Calculated properties

TaWB6 (tantalum tungsten boride) in P63/mmc / r²SCAN / volume 9.4 Å³ per atom
Cs3LuBr6 in P21/c / r²SCAN+rVV10 / volume 41.4 Å³ per atom
Th4Ni3Ir in Pmc21 / r²SCAN / volume 22.1 Å³ per atom
RaPdF4 (radium palladium fluoride) in P42/mmc / r²SCAN+rVV10 / volume 21.4 Å³ per atom
BaSbO2Cl in Cmcm / r²SCAN+rVV10 / volume 20.6 Å³ per atom [experiment: volume = 20.63 Å³/atom (diffraction)]
Zr2FeCo3 in R-3m / r²SCAN / volume 14.3 Å³ per atom
Rb2CoMnS4 in C2 / r²SCAN / volume 26.6 Å³ per atom
Y3BC3 in P4/mmm / r²SCAN / volume 15.3 Å³ per atom
NaV2F6 (sodium vanadium fluoride) in P2/c / r²SCAN+U / volume 13.0 Å³ per atom
MnPtTe2S in P-3m1 / r²SCAN+rVV10 / volume 23.5 Å³ per atom
ZnBe2N2 (zinc beryllium nitride) in I-4m2 / r²SCAN / volume 9.2 Å³ per atom
Ba-Pd-Ag-In compound Ba2Pd4Ag3In3 in Pmm2 / r²SCAN / volume 22.6 Å³ per atom